compound	space group	case	method	remark	result	measured
Sn2SiGeSe8	P-1	-	r2SCAN+rVV10	-	calculated VBM–CBM gap 0.00 eV	-
olivine-type magnesium thioaluminate	-	biaxially strained by +1.5% in the (010) plane	PET-OMat-S+D3(BJ) (machine-learned potential)	-	strain-induced change in total energy 3.854 meV/atom; average in-plane stress (σxx + σyy)/2 (tensile > 0) 2.189 GPa	-
Cr4GaSiC2	P-6m2	-	DFT (LDA)	-	ΔEf -0.22 eV atom⁻¹	-
AgCuO	Cmcm	biaxially strained by +1.5% in the (100) plane	DFT (PBEsol)	-	directionally averaged hole effective mass (harmonic mean) 0.877 mₑ; strain-induced change in total energy 1.345 meV/atom; average in-plane stress (σxx + σyy)/2 (tensile > 0) 1.217 GPa	-
silica	Cc	-	DFT (PBEsol)	without LO-TO splitting	maximum zone-center phonon frequency (no LO-TO splitting) 1230 cm-1	SiO2 (rutile (stishovite), P42/mnm): highest zone-centre phonon 967 cm⁻¹ (Raman scattering)
Hf2ZrSnO8	C2/m	-	DFT (PBEsol)	-	conduction-band effective mass 1.25 mₑ	-
PdAu	Imm2	-	DFT (PBE)	-	ΔEf -0.08 eV atom⁻¹	-
copper germanide	P-6m2	-	r2SCAN+D3(BJ)	-	calculated VBM–CBM gap 0.00 eV	-
bismuth sulfide	-	sheet, using the Bi2Se3 cell parameters	DFT (PBE)	-	electron affinity (EA) 5.71 eV	-
ordered GaP0.2As0.8	R3m	biaxially strained by +1.5% in the (0001) plane	DFT (PBEsol)	-	relative change in the (0001) interplanar spacing -0.665 %	-
Sr2CaTeO6	C2/m	-	DFT (PBEsol)	-	ΔEf -2.49 eV atom⁻¹	-
ordered TiS1.5Se0.5	P3m1	using the Hf2S3Se cell parameters	PBE+D3(BJ)	-	elastic tensor component C44 8.48 GPa; VRH Poisson's ratio 0.052	-
CoNiO3	R-3	biaxially strained by -4.5% in the (0001) plane	DFT (LDA)	-	density of states within about 0.2 eV of the Fermi energy 0.459 states/eV per atom; degree of spin polarisation around EF 71.35 %; maximum spin magnetic moment on a single atom 0.703 Bohr magnetons	-
SnSi5	Imm2	-	GFN1-xTB (tight binding)	-	B0 84 GPa	-
AgHgAsO3	Cc	-	r2SCAN+D3(BJ)	-	calculated VBM–CBM gap 1.91 eV	-
SrPbSn2O6	I-42m	-0.5% uniaxial strain parallel to [110]	SevenNet-0 (machine-learned potential)	-	volume per atom 13.9 Å^3/atom	-
Ag12Sn3Sb	Pmm2	-	DFT (PBE)	-	density of states within about 0.4 eV of the Fermi energy 0.264 states/eV per atom	-
GeHf3O8	Cmmm	-	PW91	-	calculated VBM–CBM gap 2.37 eV	-
BN	P-6m2	+2% biaxial strain in the (0001) plane	rev-vdW-DF2	without LO-TO splitting	maximum zone-center phonon frequency (no LO-TO splitting) 1238 cm-1	unstrained BN (hexagonal, AA' stacking, P63/mmc): highest zone-centre phonon 1366 cm⁻¹ (Raman spectroscopy)
LaYTi2O6	P4/mmm	at 3 GPa	DFT (LDA)	-	calculated VBM–CBM gap 0.00 eV	-
ZrTaC2	R-3m	-	DFT (PBE)	-	density of states within about 0.2 eV of the Fermi energy 0.245 states/eV per atom	-
TiTaC2	R-3m	-	DFT (PBEsol)	-	density of states within about 0.2 eV of the Fermi energy 0.294 states/eV per atom; average electron speed at the Fermi level 6.788 10⁵ m/s	-
BiSbSTe2	R3m	biaxially strained by +2.4% in the (0001) plane	GLLB-SC	-	calculated direct band gap 0.777 eV	-
CuAlCr4S8	F-43m	biaxially strained by -1% in the (111) plane	DFT (PBEsol)	-	net spin moment 0.85 μB per atom	-